Simulation summary

At the PET-OMat-S (machine-learned potential) level, CPbSi8 [R3m] shows a B_0 of 75 GPa.

According to HSE06 hybrid DFT, Sr3Li2Zn2As4 [P-3m1] has a calculated minimum direct energy gap of 0.837 eV.

According to SCAN0, carbon dioxide (CO2) [Pbcn] (under an applied pressure of 0.5 GPa) has a calculated minimum direct energy gap of 9.429 eV.

At the HSE06 hybrid DFT level, Ga4AlInN6 [R3] (+2% biaxial strain in the (11-20) plane) shows a strain perpendicular to the (11-20) plane of -1.256 %.

At the HSE06 hybrid DFT level, Cu2Ga2Sn [P-3m1] (remark: without LO-TO splitting) shows a highest-frequency Γ mode without LO–TO splitting of 165 cm⁻¹.

At the HSE06 hybrid DFT level, AuRhSnTi [F-43m] shows a softest optical mode frequency at q = 0 (negative if unstable) of 51.09 cm⁻¹.

According to HSE06 hybrid DFT, Al2CoMnPd2Ti2 [P-4m2] (remark: doubtful) has a magnetization M of 0.24 μB/atom.

According to MS-B86bl, LuSi2Zr [Amm2] (constrained to the YLuSi2 lattice) has an electronic DOS in a window of about ±0.2 eV centered on the Fermi energy of 0.467 states/eV per atom and a mean carrier speed at the Fermi energy of 3.894 10⁵ m/s.

According to SevenNet-l3i5 (machine-learned potential), MnCo2Ni [I-4m2] has an E_f of -0.01 eV/atom.

At the r2SCAN+D3(BJ) level, C10H5ClO3 [P-1] (remark: doubtful) shows a hole effective mass (harmonic mean over directions) of 6.490 m_0.

According to r2SCAN meta-GGA, Cu2ZnSiSSe3 [Cm] has a crystal density of 5.014 g/cm³, an average nearest-neighbor distance ⟨d_NN⟩ of 2.268 Å, a length of lattice vector a of 7.670 Å, a unit-cell edge length b of 7.731 Å, a c-axis lattice parameter of 6.656 Å and a conventional unit-cell parameter β of 124.8 degrees.

According to r2SCAN meta-GGA, Ba3Cu6Ge2Si [C2/m] (under biaxial strain of +0.75% in the (001) plane) has a distance from Ba to its farthest first-shell neighbor of 3.738 Å and a strain perpendicular to the (001) plane of -0.261 %.

At the HSE06 hybrid DFT level, As6Ga7N [R3m] shows a calculated band-gap energy of 0.00 eV.

When NaInO2 (R-3m) is measured, the band gap is 3.9 eV (powder). At the r2SCAN+rVV10 level, sodium indate (NaInO2) [I-42d] shows a calculated minimum direct energy gap of 1.867 eV.

According to r2SCAN meta-GGA, C2Ge2TaTi3 [Pmm2] (+1.6% uniaxial deformation along [001]) has a V/N of 14.4 Å3/atom.

At the HSE06 hybrid DFT level, Ca2YRuO6 [C2/m] (remark: not the ground state) shows a crystal density of 4.734 g/cm³, an average nearest-neighbor distance ⟨d_NN⟩ of 2.049 Å, a length of lattice vector a of 9.648 Å, a unit-cell edge length b of 5.690 Å, a c-axis lattice parameter of 5.650 Å and a conventional unit-cell parameter β of 124.1 degrees.

When Rb (Im-3m) is measured, the shear modulus is 0.912 GPa (bcc (A2)), the Young's modulus is 2.35 GPa (bcc, 298 K), the C11 is 3.42 GPa (6 K) and the C12 is 2.5 GPa (cubic, single crystal, 170 K). At the vdW-DF level, Rb [Im-3m] shows an electronic DOS in a window of about ±0.2 eV centered on the Fermi energy of 0.775 states/eV per atom, a mean carrier speed at the Fermi energy of 8.030 10⁵ m/s, a G_VRH of 1.87 GPa, a Young's modulus (Voigt–Reuss–Hill average) of 5.12 GPa, an elastic stiffness constant C11 of 7.51 GPa and an elastic stiffness constant C12 of 6.17 GPa.

At the MACE-MPA-0 (machine-learned potential) level, Co5Mo [Cmmm] shows a B_0 of 206 GPa.

According to DFT (PBEsol), Ag5Lu4Zr [P4/mmm] ([001]–[110] shear strain: +5.4%) has an electronic DOS in a window of about ±0.2 eV centered on the Fermi energy of 0.778 states/eV per atom, a strain-induced change in total energy of 8.367 meV atom⁻¹ and a shear stress component of 2.436 GPa.

According to DFT-LDA, manganese distannide (MnSn2) [I4/mmm] (remark: not the ground state) has a magnetization M of 1.05 μB/atom.

In the lab, Pd4Si (amorphous) shows a density of 10.25 g/cm³. According to r2SCAN meta-GGA, Pd4Si [P4/nmm] has a length of lattice vector a of 3.954 Å, a c-axis lattice parameter of 9.715 Å, a crystal density of 9.922 g/cm³, an average nearest-neighbor distance ⟨d_NN⟩ of 2.488 Å, a shortest Pd nearest-neighbour distance of 2.389 Å and a distance from Pd to its farthest first-shell neighbor of 2.834 Å.

According to CAM-B3LYP, Pd3ZnO6 [Cmmm] (remark: doubtful) has an onset energy of strong light absorption (abs. coeff. 10/μm) of 4.554 eV, a reflectivity at 589 nm of 21.57 %, a refractive index at 589 nm of 2.734, a 589 nm extinction coefficient of 0.000, a refractive index at 193 nm of 2.946 and a 193 nm extinction coefficient of 2.174.

At the r2SCAN+D3(BJ) level, Cd2MgO4Zn [Pmm2] shows a hole effective mass (harmonic mean over directions) of 0.954 m_0.

According to HSE06+BSE, AsRhS [Pmn21] has a median optical excitation energy of 3.588 eV.